Simulation summary

DFT (PBEsol) gives trigonal SnSi₂Ge₃ (P3m1, No. 156) a DOS within ~0.4 eV of EF of 0.093 states/eV per atom. WC predicts that P_N (site 1 of 3) in orthorhombic Ti₈CN₇ (Cmmm, No. 65) (dopant: P, 7.14%) has a DOS within ~0.4 eV of EF of 0.407 states/eV per atom. r2SCAN meta-GGA predicts that CaMgHf2P4 (P4/mmm) (remark: doubtful) has a DOS within ~0.4 eV of EF of 0.234 states/eV per atom. DFT (PBE) predicts that rhombohedral Si₂CGe (R3m, No. 160) (with +0.5% equibiaxial strain parallel to (0001) in the ordered crystal's frame) has a DOS within ~0.4 eV of EF of 0.199 states/eV per atom. DFT (PBEsol) gives Al_Sn in rhombohedral ordered Si₀.₅Sn₀.₅ (R3̄m, No. 166) (dopant: Al, 12.5%) a DOS within ~0.4 eV of EF of 0.233 states/eV per atom. DFT (PBE) predicts that O_N (next to 2 Ti and 4 Zr) in orthorhombic ZrTiN (Cmmm, No. 65) (dopant: O, 25%) has a DOS within ~0.4 eV of EF of 0.558 states/eV per atom. DFT (PBEsol) gives orthorhombic zirconium diboride (Cmmm, No. 65) a DOS within ~0.4 eV of EF of 0.098 states/eV per atom. DFT (PBE) predicts that hexagonal Ti₁₂In₂GaSn (P6̄m2, No. 187) has a DOS within ~0.4 eV of EF of 1.137 states/eV per atom. r2SCAN meta-GGA gives Au5Cd8 (I-43m) (remark: doubtful) a DOS within ~0.4 eV of EF of 0.206 states/eV per atom. r2SCAN meta-GGA gives V3MoCo4Si4 (P-43m) (remark: doubtful) a DOS within ~0.4 eV of EF of 0.428 states/eV per atom. r2SCAN+D4 predicts that Cd_In in hcp indium (dopant: Cd, 6.25%) has a DOS within ~0.4 eV of EF of 0.415 states/eV per atom. r2SCAN meta-GGA gives neutral Ta_W in orthorhombic W₂Ta₃ (Fmmm, No. 69) (35 atoms/cell) a DOS within ~0.4 eV of EF of 0.869 states/eV per atom. DFT (PBEsol) gives neutral v_Ge in tetragonal GeSi₂C₂Sn (I4̄m2, No. 119) (54 atoms/cell) a DOS within ~0.4 eV of EF of 0.138 states/eV per atom. SCAN gives trigonal CoAg₂Al₃ (P3m1, No. 156) a DOS within ~0.4 eV of EF of 0.388 states/eV per atom, a spin polarization near the Fermi level of -24.88 % and a largest local spin magnetic moment μ_spin of 1.046 μ_B. DFT-LDA gives a neutral Ti-on-In antisite in Ti3InN4 (Pm-3m) (32-atom cell) a DOS within ~0.4 eV of EF of 0.391 states/eV per atom. r2SCAN+rVV10 gives N_Se in hexagonal NbWS₂Se₂ (P6̄m2, No. 187) (dopant: N, 25%) a DOS within ~0.4 eV of EF of 0.231 states/eV per atom. DFT (PBE) predicts that monoclinic PdNiSi₂ (P2₁/m, No. 11) has a DOS within ~0.4 eV of EF of 0.322 states/eV per atom. DFT (PBE) predicts that low-temperature covellite (copper(II) sulfide) has a DOS within ~0.4 eV of EF of 0.332 states/eV per atom. DFT (PBE) predicts that PbCdTe2 (R-3m) (remark: doubtful) has a DOS within ~0.4 eV of EF of 0.152 states/eV per atom. BLYP predicts that silicon-II has a DOS within ~0.4 eV of EF of 0.348 states/eV per atom. r2SCAN+rVV10 predicts that trigonal Mo₃ReS₇Te (P3m1, No. 156) has a DOS within ~0.4 eV of EF of 0.174 states/eV per atom. DFT (PBE) gives Fe_Co in hcp cobalt (4.17% Fe doping, -3% biaxial strain in the (0001) plane) a DOS within ~0.4 eV of EF of 0.975 states/eV per atom, a spin polarization near the Fermi level of -60.05 %, a net spin magnetisation per cell of 39.82 μ_B and a largest local spin magnetic moment μ_spin of 2.522 μ_B. DFT-LDA gives LaCuGa3 (I4mm) a DOS within ~0.4 eV of EF of 0.333 states/eV per atom. LAK gives rhombohedral SrCaIr₃O₈ (R3m, No. 160) (remark: doubtful: the average over energy may be far from the value at the Fermi level itself, and can even change the other way) a DOS within ~0.4 eV of EF of 0.437 states/eV per atom. DFT (PBEsol) predicts that orthorhombic tin (Cmce, No. 64) has a DOS within ~0.4 eV of EF of 0.563 states/eV per atom. DFT-LDA gives trigonal CSi₃ (P3m1, No. 156) (ε_biaxial = -0.5%, strain plane (0001)) (remark: doubtful) a DOS within ~0.4 eV of EF of 0.214 states/eV per atom. DFT (PBE) predicts that O_N (site 2 of 2) in delta-molybdenum mononitride (P6₃mc, No. 186) (on 1 of 16 sublattice sites) has a DOS within ~0.4 eV of EF of 0.387 states/eV per atom. DFT (PBE) predicts that Ni3Fe (I4/mmm) has a DOS within ~0.4 eV of EF of 0.989 states/eV per atom, a spin polarization near the Fermi level of -57.86 % and a largest local spin magnetic moment μ_spin of 2.826 μ_B. Measurements on Ni3Fe (Pm-3m) find an ordered moment of 2.75 μB (for Fe, neutron diffraction). PBE+D3(BJ) predicts that P_S in Janus PtSSe (on 1 of 9 sublattice sites) has a DOS within ~0.4 eV of EF of 0.204 states/eV per atom. PBE+D3(BJ) predicts that Sb_W in hexagonal TaWS₄ (P6̄m2, No. 187) (on 1 of 4 sublattice sites) has a DOS within ~0.4 eV of EF of 0.438 states/eV per atom. r2SCAN meta-GGA gives PaIr3 (P4/mmm) (under +2.4% of biaxial strain in the (001) plane) a DOS within ~0.4 eV of EF of 0.517 states/eV per atom. DFT (PBE) predicts that orthorhombic ordered Hf₀.₅Zr₀.₅Al₃ (Cmcm, No. 63) has a DOS within ~0.4 eV of EF of 0.295 states/eV per atom and a mixing energy relative to ZrAl₃ and HfAl₃ in the Fmmm structure of -0.005 meV atom⁻¹.